DFT results

compound & symmetry & system & theory & remark & result & measured \\
\hline
TaNbAsP & Imm2 & - & PW91 & doubtful: it includes the strain energy of another functional's geometry & formation energy per atom -0.81 eV/atom & - \\
GeSb2Se4 & R3m & neutral Se vacancy (site 2 of 4), 28-atom cell, from the pure elements & TPSS & doubtful: it includes the strain energy of another functional's geometry & formation enthalpy 1.54 eV & - \\
chalcopyrite AgGaS2 & I-42d & (110) surface, 12.0 Å film & PET-OMAD-S+D3(BJ) (machine-learned potential) & - & surface energy per unit area 0.68 J/m^2 & - \\
Al2Si2O7 & - & thin (001)-oriented layer, about 9 Å thick, orientation given in the ordered crystal's axes, with scandium in place of the outermost aluminum & HSE06 hybrid DFT & - & ionization potential (IP) 4.36 eV & - \\
hexagonal gallium monosulfide & - & isolated sheet, number of layers: 1 & DFT-LDA & - & electron affinity χ 4.13 eV & - \\
TiSnSe4O12 & P-1 & - & DFT (PBEsol) & - & effective mass of electrons 2.26 mₑ & - \\
tetragonal Hf2TaNbC4 & P4/mmm & - & DFT (PBE) & - & C33 617.9 GPa; C44 182.1 GPa & - \\
orthorhombic Zn5S3SeTe(100) slab & Imm2 & 5.9-Å-thick slab & DFT (PBEsol) & - & theoretical min. direct gap 1.464 eV & - \\
galena (lead monosulfide) & - & - & WC & - & theoretical min. direct gap 0.249 eV & smallest direct gap = 0.41 eV (rocksalt, 300 K) \\
In2TeSe & R3m & sheet, 2 layers & r²SCAN+D3(BJ) & - & cleavage energy E_cl 0.26 J/m^2 & - \\
monoclinic Ba2BiTaO6(010) slab & - & 9.1-Å-thick slab & DFT (PBE) & - & ionization potential (IP) 4.47 eV & - \\
cubic tantalum(IV) carbide & - & neutral V_C defect, 32-atom supercell, Ta-rich conditions & DFT (PBEsol) & doubtful & formation enthalpy -0.68 eV & - \\
orthorhombic MgCdZn3Se5 & Imm2 & neutral V_Se defect (site 2 of 5), 30 atoms/cell & r2SCAN meta-GGA & - & mean radial displacement of the defect's first coordination shell (positive outward) -0.197 Å; largest atomic shift in the host crystal 0.876 Å & - \\
NaCl-type magnesium selenide(001) slab & - & 16.3-Å-thick slab & r2SCAN meta-GGA & - & theoretical min. direct gap 2.760 eV & bulk MgSe (zinc blende, F-43m): band gap = 4.05 eV (300 K) \\
chalcopyrite CuGaSe2 & I-42d & - & PBE+U & - & cell volume per atom 23.0 Å^3/atom & volume = 21.76 Å³/atom (293 K, diffraction) \\
orthorhombic plumbous chloride & - & - & DFT (PBE) & - & theoretical largest gap near E_F 3.865 eV; theoretical E_gap (HOMO-LUMO) 3.865 eV & band gap = 4.86 eV (probably a direct gap, at an unstated temperature, from optical spectra, on microcrystals embedded in NaCl) \\